| Crystal | Symmetry | System | Functional | Remark | Result | measured |
|---|---|---|---|---|---|---|
| trigonal ZrSiC2 | P3m1 | P3m1 order with 25% unlike pairs | PET-OMAD-S (machine-learned potential) | - | cell volume per atom 13.2 Å³ per atom | - |
| ZB InP | - | - | DFT (r2SCAN) | - | bulk modulus B0 68 GPa | bulk modulus = 71 GPa (cubic) |
| TiNb2N3 | I4/mmm | - | DFT (PBEsol) | - | near-Fermi-level density of states (DOS, window half-width ≈ 0.2 eV) 0.463 states/eV per atom | - |
| MgCaCl4 | - | 2D slab | DFT (PBE) | - | nearest-neighbor distance averaged over all atoms 2.575 Å; thickness between the outermost atoms 2.823 Å; length of lattice vector a 3.880 Å; lattice constant b 6.779 Å; mean Ca-site bond distance (CN = 6) 2.737 Å | - |
| WMoO6 | P4/mmm | at 5 GPa | DFT (r2SCAN) | - | cell volume per atom 13.5 Å³ per atom | - |
| periclase (MgO) | - | - | DFT (PBEsol) | - | density 3.588 g/cm^3; nearest-neighbor distance averaged over all atoms 2.105 Å; length of lattice vector a 4.210 Å; mean Mg-site bond distance (CN = 6) 2.105 Å | density = 3.6 g/cm³ (periclase, specific gravity), a = 4.212 Å (single crystal) |
| rhombohedral Al2PAs | R3m | +3% biaxial strain in the (0001) plane, other dimensions held | GW (G₀W₀@PBEsol) | - | calculated Eg 2.05 eV | - |
| hexagonal GaN | - | - | GFN1-xTB (tight binding) | without LO-TO splitting | highest optical phonon frequency at Γ 462 cm-1 | highest zone-centre phonon = 692 cm⁻¹ (300 K, inelastic x-ray scattering) |
| trigonal Ge2SbAsTe5 | P3m1 | +0.75% biaxial strain in the (0001) plane | rev-vdW-DF2 | - | calculated Eg 0.16 eV | - |
| trigonal PbZnSeTe | P3m1 | - | DFT (PBEsol) | - | CBM effective mass 0.31 mₑ | - |
| hexagonal HfSiC2 | P6_3mc | -1.6% biaxial strain in the (0001) plane | SevenNet-0 (machine-learned potential) | - | cell volume per atom 12.6 Å³ per atom | - |
| cubic La2CdS4 | Fd-3m | - | optB88-vdW | - | cell volume per atom 29.4 Å³ per atom | - |